Simulation summary

- CdHgSSe (space group Ima2, #46): PBEsol volume 26.8 Å³/atom
- Hf4NiPd7Al4 (space group P-43m): MACE-MPA-0 (machine-learned potential) volume 16.3 Å³/atom
- Mg2Hf2Sc (space group I4/mmm): r²SCAN a 3.156 Å, cell parameter along the c axis 22.28 Å, crystallographic density D$_x$ 6.743 g/cm3, average nearest-neighbor distance 3.134 Å
- WNi2Si3 (space group Pmc21): PET-OMAD-S (machine-learned potential) volume 12.7 Å³/atom
- Mg2Au2Ga (space group Immm): BEEF-vdW ΔH$_f$ -0.37 eV per atom
- SrPtSn$_2$Ge (space group I4mm, #107): HSE06 bulk modulus 75 GPa
- chalcopyrite AgGaS2 (space group I-42d), +2% uniaxial strain along [100]: HSEsol calculated band gap 2.13 eV [experimental value: unstrained AgGaS2 (I-42d): band gap 2.7 eV (77 K, photoluminescence excitation)]
- uranium arsenide (space group Pm$\bar{3}$m, #221): MACE-MPA-0 (machine-learned potential) Hill shear modulus 27.47 GPa, E$_{VRH}$ 75.72 GPa, elastic tensor component C$_{11}$ 152.6 GPa, elastic tensor component C$_{12}$ 78.87 GPa, elastic tensor component C$_{44}$ 22.54 GPa, Poisson's ratio (Hill) 0.378
- VPt$_4$Si$_5$ (space group P3m1, #156): PBEsol lowest Γ-point phonon frequency excluding acoustic modes (imaginary reported as negative) -29.26 cm^-1
- V$_2$MoGe (space group Ama2, #40): PBEsol ΔH$_f$ -0.39 eV per atom
- Pb$_3$SnZn$_2$Te$_6$ (space group P3m1, #156): AM05 calculated band gap 0.00 eV
- FeIr2Zn (space group R-3m), spins tetrahedral: LDA largest single-site spin moment (m$_{max}$) 2.099 μ_B